DFT results

crystal, symmetry, system, theory, remark, result, measured
BiTe2Br4, "P-1, No. 2", "freestanding sheet, 2 ML", r2SCAN+D3(BJ), -, ionization energy 6.78 eV, -
MgZn2S2Se(010) surface, "Imm2, No. 44", 11.8-Å-thick slab, vdW-DF2, -, electron affinity 3.89 eV, -
Ca4Tl4S4BrCl3, "R3m, No. 160", -, vdW-DF-C09, doubtful: it includes the strain energy of another functional's geometry, energy of mixing from CaTlSCl and CaTlSBr in the R3m structure 0.899 meV/atom, -
CsRb3Sn4Bi4, "Cm, No. 8", -, r2SCAN, -, mean distance from Cs to its 16 nearest neighbours 4.358 Å; mean distance from Rb to its 16 nearest neighbours 4.324 Å, -
AgInSe2 (silver indium selenide), "R-3m, No. 166", "cobalt-for-indium substitution (Co_In), 1 out of 7", N12, doubtful: it includes the strain energy of another functional's geometry, substitution energy 0.57 eV, -
Pt2Ag3(001) surface, "I4/mmm, No. 139", 10.3-Å-thick slab, r2SCAN, -, mean distance to the nearest neighbour 2.798 Å; distance between the film's outermost nuclei 8.236 Å; shortest distance between two atoms 2.798 Å, -
KTaN2(110) surface, "I-42d, No. 122", 8.2-Å-thick slab, sX-LDA, -, calculated band gap 1.45 eV, "bulk KTaN2 (Pbca): band gap = 2.5 eV (powder, diffuse reflectance)"
ScInZnSe3(010) surface, "P21/m, No. 11", 7.7-Å-thick slab, HSE06, -, calculated band gap 2.01 eV, -